First-principles data

Compound & Symmetry & System & Functional & Remark & Result & experimental value \\
\hline
HfZr2SiC4 & P3m1 & (11-20) face, 8.6 Å thick & HSE & - & calculated smallest direct gap 1.378 eV & - \\
AuAg6Zn2 & C2/m & (110) face, 11.4 Å thick & GGA-PBEsol & - & surface energy 1.19 J/m2 & - \\
Fe4PtPd3 & Cmmm & neutral Pt vacancy, 32-atom cell, from the pure elements & GGA-PBEsol & - & formation energy 2.79 eV & - \\
VHf2NbC4 & P-1 & B substituting for C (next to 3 Hf, 1 Nb and 2 V), 1 in 16 & MGGAC & - & density of states within about 0.4 eV of the Fermi level 0.356 states/eV per atom & - \\
Ti3SiO8 & Immm & - & GGA-PBEsol & - & bulk modulus 239 GPa & - \\
SrVZnF6 & P312 & (11-20) surface, 8.1 Å film & vdW-DF-cx & - & largest spin moment on one atom 2.761 μB & - \\
RhIn5 & I4/mcm & neutral In-site vacancy (9-fold site), In-rich limit, 24-atom supercell & PET-OMAD-S (machine-learned potential) & - & formation energy 0.64 eV & - \\
ScCo & Pm-3m & W dopant on a Sc site, substituted fraction x = 1/16 & PBEsol+SOC & doubtful: the moment doesn't fit the electron count, so bands are partly filled on this k-mesh & net spin moment of the cell 4.47 μB; largest spin moment on one atom 0.503 μB; largest orbital moment on one atom, in size 0.027 μB & - \\
LaAt3 & Cmcm & - & LDA (VWN) & - & calculated smallest direct gap 1.592 eV & - \\
VB & P21/m & - & GGA-PBEsol & - & volume 8.9 Å³/atom & VB (Cmcm): volume 9.16 Å³/atom (295 K, diffraction) \\
Fe4ZnGa & C2/m & (010) face, 4.0 Å thick & HSE & - & density of states within about 0.2 eV of the Fermi level 0.349 states/eV per atom; spin polarisation near the Fermi level -11.70 %; largest spin moment on one atom 3.146 μB & - \\
ordered AlP0.5Sb0.5 & I-42d & (110) face, 4.1 Å thick & r2SCAN+D3(BJ) & - & surface energy 0.75 J/m2 & - \\
InAl2NAs2 & Cm & (010) face, 3.7 Å thick & r²SCAN & - & calculated band gap 2.06 eV & - \\
Cu3O2F2 & P2_1/c & (010) face, 9.0 Å thick & GGA-PBEsol & doubtful: the cell isn't fully relaxed & density of states within about 0.2 eV of the Fermi level 0.347 states/eV per atom; spin polarisation near the Fermi level -57.36 %; largest spin moment on one atom 0.492 μB & - \\
silver indium diselenide & P2_1 & - & r²SCAN & - & density 5.592 g/cm³; mean distance to the nearest neighbour 2.579 Å; lattice constant a 7.390 Å; lattice constant b 7.047 Å; lattice constant c 8.682 Å; β of the conventional cell 90.25 ° & AgInSe2 (chalcopyrite, I-42d): density 5.81 g/cm³ (X-ray) \\
gallium orthotantalate & C2/m & (100) face, 18.0 Å thick & HSE & - & surface energy 1.82 J/m2 & - \\